First-principles data

ZrO2 [C2/m] by rigid-ion Morse (force field) -> cell volume per atom 15.1 A^3/atom; vs lab value: ZrO2 (P21/c): volume 11.73 Å³/atom (298 K, diffraction)
SrCu2Ga2 [P4/nmm] by MACE-MPA-0 (machine-learned potential) -> cell volume per atom 19.4 A^3/atom
TiCo4Pt [F-43m], -1.5% equibiaxial strain in (111) by GGA-PBEsol -> cell volume per atom 11.7 A^3/atom
FeCu2Au [R-3m] by r²SCAN -> density of states within about 0.2 eV of the Fermi energy 0.551 states/eV per atom, mean Fermi speed 4.949 10⁵ m/s, near-EF spin polarization -51.31 %, largest single-site spin moment (m_max) 3.064 Bohr magnetons
Na2PbBr4 [C2/m] by r²SCAN -> electron band mass 2.74 m₀
Fe8GaC4 [I4/m] by PBEsol+DMFT -> largest persistent d-electron local moment in the paramagnet 0.960 Bohr magnetons, largest unscreened (instantaneous) d-shell local moment 1.966 Bohr magnetons, quasiparticle mass renormalization 2.152
AlPS2Se2 [P1] by DD-r2SCANH -> computed Eg 2.95 eV
YCoZn4 [F-43m], pressure: 10 GPa by HSE (remark: doubtful: the gap is so narrow that the bands may be crossed or inverted) -> computed smallest direct gap 0.620 eV
Na4SnPb3Br12 [I4/m] by GGA-PBEsol -> cell volume per atom 35.7 A^3/atom
YbPt2 [Fd-3m] by PET-OMat-S (machine-learned potential) -> formation energy per atom -1.14 eV atom⁻¹
rhombohedral BiFeO3 [R3c] by vdW-DF-cx -> largest single-site spin moment (m_max) 3.701 Bohr magnetons; vs lab value: ordered moment 4.11 μB (rhombohedrally distorted perovskite, single crystal, for Fe)
CaC2 [P4_2/mnm] by r²SCAN -> cell volume per atom 17.3 A^3/atom; vs lab value: CaC2 (P-1): volume 16.32 Å³/atom (diffraction)
MgCu2SiSSe3 [P1], P1-ordered, unlike-pair fraction 67% by HSEsol (remark: doubtful: it includes the strain energy of another functional's geometry) -> energy measured from that of the Cm ordering with an unlike-pair fraction of 67% 12.72 meV per atom
KS [Fm-3m] by rSCAN -> density of states within about 0.2 eV of the Fermi energy 3.619 states/eV per atom, mean Fermi speed 1.107 10⁵ m/s
BaCaMnO4 [I4mm], +1% [001] uniaxial strain by r²SCAN -> net spin moment 0.00 Bohr magnetons per atom
Hf2Pd3Au4 [C2/m], +2.4% [010] uniaxial strain by GAM -> density of states within about 0.2 eV of the Fermi energy 0.378 states/eV per atom
TiRuCN [R3m] by SevenNet-0 (machine-learned potential) -> formation energy per atom -0.51 eV atom⁻¹
V3WFe2 [P4/mmm], on the lattice of Ta3WFe2 by TM (remark: doubtful) -> net spin moment 0.26 Bohr magnetons per atom
MgTi2Pt9 [P4/mmm] by DFT-LDA -> density of states within about 0.4 eV of the Fermi energy 0.502 states/eV per atom
MoP2 [Cmc2_1], -1.5% [100] uniaxial strain by r²SCAN -> unit-cell parameter a 3.115 Å, b lattice parameter 11.22 Å, lattice parameter c 5.022 Å, volumetric mass density 5.974 g/cc, average distance from each atom to its closest neighbor 2.265 Å, shortest P nearest-neighbour distance 2.162 Å; vs lab value: MoP2 (Cmc21): a = 3.145, b = 11.184, c = 4.984 Å (X-ray powder diffraction, on the paper's own axes)
TiO2 [P6_222], relaxed from P3221 by Buckingham (force field) -> energy relative to the P63/mmc phase 13.80 meV per atom
Al2TeSe [P6_3mc] by rev-vdW-DF2 -> hole effective mass mh* harmonically averaged over directions 0.335 m₀, shear modulus (VRH average) 15.96 GPa, VRH Young's modulus 39.96 GPa, stiffness matrix element C11 77.72 GPa, stiffness matrix element C12 20.62 GPa
C14H10 [P21], at 3 GPa by SOGGA -> hole effective mass mh* harmonically averaged over directions 1.671 m₀
Ca2PdAu3Al2 [P3m1] by HSE -> cell volume per atom 20.8 A^3/atom